First-principles data

B1 HfC, at 3 GPa / revTPSS / volume: 12.2 Å³ per atom
WMoSe4, two-dimensional crystal, +2.4% uniaxial strain along a shortest lattice vector / Stillinger-Weber (force field) (remark: without LO-TO splitting) / top optical phonon: 392 cm⁻¹
KMoTl2F6 (Fm-3m, cubic) / GGA-PBE / largest spin moment on one atom: 2.529 μB
TiMoS3Se (P3m1, trigonal), -1% uniaxial strain along [11-20] / GFN1-xTB (tight binding) (remark: doubtful: it relaxed to a cell whose proportions differ from the given one's by over 8%) / computed smallest direct gap: 0.655 eV
Mn2ZnS3 (C2/m, monoclinic), Immm order / r²SCAN (remark: not the ground state) / density of states within about 0.4 eV of the Fermi level: 0.182 states/eV per atom / spin polarisation near the Fermi level: 12.76 % / largest spin moment on one atom: 4.270 μB
Mo2S3Se (P-3m1, trigonal), +3% biaxial strain in the (0001) plane, other dimensions held / DFT-LDA / computed smallest direct gap: 1.273 eV
PbSi4C5 (I-4, tetragonal) / PET-MAD-S 1.6 (machine-learned potential) / energy of formation: 0.11 eV per atom
Mg3Se2Te (P3m1), +0.75% biaxial strain in the (0001) plane / GGA-PBEsol / volume: 28.6 Å³ per atom
SnSi7 (P3m1, trigonal) / WC / volume: 21.9 Å³ per atom
InSc2AlO6 (R3, rhombohedral), +1% biaxial strain in the (0001) plane / DFT-LDA / lattice constant a: 5.213 Å / lattice constant c: 13.72 Å / density: 5.056 g/cm³ / mean distance to the nearest neighbour: 1.966 Å / shortest distance from Sc to its first shell of neighbours: 2.024 Å / longest distance from Sc to its first shell of neighbours: 2.177 Å
MgSn2CdS4 (Cmmm, orthorhombic) / r²SCAN / volume: 21.8 Å³ per atom
SnSi4C5 (I-4) / GGA-PBEsol / volume: 11.3 Å³ per atom
Hf5C3Sn2 (C2/m, monoclinic), at 3 GPa / r²SCAN / density of states within about 0.2 eV of the Fermi level: 0.236 states/eV per atom
IrAuZn2Ge2 (R3m, rhombohedral) / PET-OMat-S (machine-learned potential) / bulk modulus: 95 GPa
bcc Fe (Im-3m) / r²SCAN / net moment: 2.67 μB per atom [expt.: saturation moment per atom 2.22 μB (magnetization)]
ZnSnN2 (Pm, monoclinic) / GGA-PBE / energy relative to the Pna21 order: 89.71 meV/atom
SiO2 (Imma, orthorhombic), +1.6% biaxial strain in the (100) plane / GGA-PBE / lattice constant a: 5.221 Å / lattice constant b: 9.838 Å / lattice constant c: 9.073 Å / density: 1.713 g/cm³ / mean distance to the nearest neighbour: 1.627 Å / shortest distance from O to its first shell of neighbours: 1.625 Å [expt.: unstrained SiO2 (amorphous): density 2.27 g/cm³ (300 K)]
Ni2GeSi (Pmm2, orthorhombic), +1% biaxial strain in the (001) plane / GGA-PBEsol / volume: 12.2 Å³ per atom
Rb3Mn2F9 (P63/mmc, hexagonal) / PBE+U / volume: 17.6 Å³ per atom
ScGe2SbSe5 (P3m1) / DFT-LDA / energy of formation: -0.64 eV per atom
MgZnO2 (Cm, monoclinic) / GGA-PBEsol / lattice constant a: 16.86 Å / lattice constant b: 3.266 Å / lattice constant c: 5.160 Å / density: 4.267 g/cm³ / mean distance to the nearest neighbour: 1.969 Å / β of the conventional cell: 90.01 °
GaSb3Se3Te3 (P3m1, trigonal) / optB88-vdW (remark: doubtful: it includes the strain energy of another functional's geometry) / energy of formation: -0.25 eV per atom
Al2AsSb (P-4m2, tetragonal) / r²SCAN / volume: 26.1 Å³ per atom
trigonal Te (P3121), -1.5% biaxial strain in the (11-20) plane / PBE+D3(BJ) / strain normal to the (11-20) plane: 1.282 %
1T-TiSe2 (P-3m1), -2% biaxial strain in the (0001) plane / r2SCAN+D3(BJ) / volume: 21.2 Å³ per atom [expt.: unstrained TiSe2 (P-3m1): volume 21.60 Å³/atom (diffraction)]
Nb3Al5 (Pmmm, orthorhombic) / PET-OMAD-S (machine-learned potential) / volume: 16.1 Å³ per atom
La2ZnSnO6 (P4/mmm, tetragonal) / GGA-PBEsol / lattice constant a: 3.981 Å / lattice constant c: 8.111 Å / density: 7.208 g/cm³ / mean distance to the nearest neighbour: 2.128 Å
Cd2InN (Cmcm) / r2SCAN+rVV10 (remark: doubtful: it includes the strain energy of another functional's geometry) / energy of formation: 0.34 eV per atom
Ga3AlP3Sb (P3m1, trigonal), +1.5% biaxial strain in the (10-10) plane / GGA-PBEsol / lattice constant c: 13.30 Å / density: 4.134 g/cm³ / mean distance to the nearest neighbour: 2.415 Å / shortest distance from Sb to its first shell of neighbours: 2.570 Å / longest distance from Sb to its first shell of neighbours: 2.666 Å / strain normal to the (10-10) plane: -0.985 %
TaNbCr4 (F-43m), -2% biaxial strain in the (001) plane / GGA-PBEsol / density of states within about 0.2 eV of the Fermi level: 1.017 states/eV per atom / energy relative to the unstrained cell: 11.04 meV/atom / mean in-plane stress, positive in tension: -6.705 GPa
Zn2SeTe (P3m1) / WC / mean electron mass: 0.06 electron masses
3R-WS2 (R3m, rhombohedral), -3.6% biaxial strain in the (0001) plane, other dimensions held / vdW-DF-C09 / mean electron mass: 0.41 electron masses